DFT results

Task: estimate the revM06 result for LiBa2AgP2 in P-6m2, No. 187 (constrained to the LiBa2AgAs2 lattice).
Answer: calculated E_gap 2.53 eV

Q: What does optB88-vdW give for Al3Ru2 in P-3m1, No. 164 (constrained to the Al3Ni2 lattice)?
A: The calculated E_gap is 0.00 eV.

Q: What does r2SCAN give for LuAlB2O6 in R-3, No. 148?
A: The calculated E_gap is 6.49 eV.

Q: What does GLLB-SC give for rocksalt BaO (+0.8% uniaxial strain parallel to [001])?
A: The calculated E_gap is 4.55 eV.
In experiments on unstrained BaO (Fm-3m), the band gap is 4.2 eV (single crystal).

Task: estimate the GW (G0W0@PBE) result for ZrSSe in P21/m, No. 11 (ε_biax = +1.5% in the (100) plane) (remark: doubtful: the step to a band edge, which was taken from another method's bands, may not hold here).
Answer: calculated E_gap 1.51 eV
In the lab, unstrained ZrSSe (alloy, P-3m1) shows a band gap of 1.32 eV (optical absorption).

Q: What does PBEsol give for BaGa4Zn3 in P4/mmm, No. 123?
A: The calculated E_gap is 0.00 eV.

Q: What does r²SCANh give for GeSn3O8 in Pmmm, No. 47?
A: The calculated E_gap is 2.45 eV.

Task: estimate the HSE06 result for GaAlNAs in P3m1.
Answer: calculated E_gap 0.00 eV

Q: What does LDA give for Ba3SrCo2Pd2N2 in Fmmm?
A: The calculated E_gap is 0.00 eV.

Task: estimate the rVV10 result for In4Al3P4Sb3 in R3m.
Answer: calculated E_gap 0.00 eV

Task: estimate the DD-RSH-CAM result for Ga2Al2NP3 in C2, No. 5.
Answer: calculated E_gap 1.79 eV

Task: estimate the HSE06 result for CoBi2O6 in P-31m (+1.6% uniaxial strain along [0001]) (remark: doubtful).
Answer: calculated E_gap 1.10 eV

Task: estimate the MS0 result for Li4Sr3SnGeN6 in Cm.
Answer: calculated E_gap 2.34 eV

Q: What does HISS give for Ga2Al2As3Sb in C2?
A: The calculated E_gap is 1.88 eV.

Task: estimate the HISS result for BaTi2As2O in P4/mmm, No. 123.
Answer: calculated E_gap 0.00 eV

Task: estimate the LAK result for Ti2SnN in R-3m.
Answer: calculated E_gap 0.00 eV

Q: What does r²SCAN50 give for Zn5S2Se3 in Imm2, No. 44 (+1.2% uniaxial strain parallel to [010])?
A: The calculated E_gap is 5.24 eV.
Measurements on ZnS0.4Se0.6 (alloy, F-43m) find a band gap of 2.83 eV (film, optical transmittance).

Task: estimate the HSE06+D3 result for MgSc2Se4 in R-3m, No. 166.
Answer: calculated E_gap 2.38 eV
Measurements on MgSc2Se4 (Fd-3m) find an optical gap of 2.3 eV (a weak edge, below a stronger one near 2.8 eV, at 295 K, from a Tauc plot of absorption, on a powder).

Q: What does HSE06 give for Cd2PAt in I-42d, No. 122?
A: The calculated E_gap is 1.46 eV.

Task: estimate the HSE06 result for Na2ThAs2 in P-3m1, No. 164 (ε_biax = -1.2% in the (11-20) plane).
Answer: calculated E_gap 1.75 eV

Task: estimate the r2SCAN result for HfGeO4 in Cmmm, No. 65.
Answer: calculated E_gap 2.26 eV

Q: What does DD-RSH-CAM give for CdBe3S3Se in Pmm2 (+3% uniaxial strain along [100], other dimensions held)?
A: The calculated E_gap is 4.07 eV.

Task: estimate the r2SCAN result for Ag4Se3S in Pm, No. 6.
Answer: calculated E_gap 0.00 eV

Task: estimate the HSE06 result for RuPd in P-3m1, No. 164.
Answer: calculated E_gap 0.00 eV

Q: What does HSE06 give for Rb2Cd2F4BrCl in I4mm, No. 107 (under 0.5 GPa pressure)?
A: The calculated E_gap is 4.67 eV.

Task: estimate the SCAN+rVV10 result for InAl2B2As5 in R3m, No. 160 (under +1.12% shear between [11-20] and [0001]).
Answer: calculated E_gap 0.00 eV

Task: estimate the DD-r²SCANH result for I8BrCl3 in P1, No. 1 (ε_biax = -1.5% in the (100) plane).
Answer: calculated E_gap 2.62 eV

Q: What does HSE06 give for InSi2 in R-3m, No. 166?
A: The calculated E_gap is 0.00 eV.

Q: What does GW (G0W0@PBEsol) give for Li2SrCaAs2 in P-3m1, No. 164?
A: The calculated E_gap is 1.87 eV.

Q: What does PBEsol+DMFT give for Ba2CuO3 in Immm (-1.5% biaxial strain in the (001) plane)?
A: The calculated E_gap is 0.00 eV.

Task: estimate the v2-sregTM result for Ti4S2Se5Te in P3m1, No. 156.
Answer: calculated E_gap 0.00 eV

Task: estimate the PBEsol+DMFT result for Sc4PdNi2Cu in R-3m (+4.5% shear strain between [0001] and [1-100]).
Answer: calculated E_gap 0.00 eV